Computed values

formula	space group	system	functional	theoretical smallest direct gap [eV]	experiment
HfPTe	Immm	(100) surface plane, 10.8 Å thick film	HSEsol	0.417	-
Ga3NP2	I-4m2	(100) surface plane, 5.5 Å thick film	HSE06	1.263	-
LaTaN2O	Pbcm	(010) surface plane, 11.2 Å thick film	r2SCAN	2.074	bulk LaTaN2O (alloy, Imma): band gap = 2.0 eV (optical measurement)
TlF	-	(010) film, about 9 Å thick, with Cs for the outermost Tl	LDA	3.499	-
CdIn4P4Se	R3m	(11-20) surface, 6.3 Å film	HSE12	1.706	-
Na4InBr5	I4/m	(100) surface plane, 19.2 Å thick film	HSE06	3.278	-
BaBi2O4	C2/m	-	r²SCAN+D4	3.072	-
Na2CdSnS4	I-4	(100) surface plane, 12.9 Å thick film	sX-LDA	2.466	-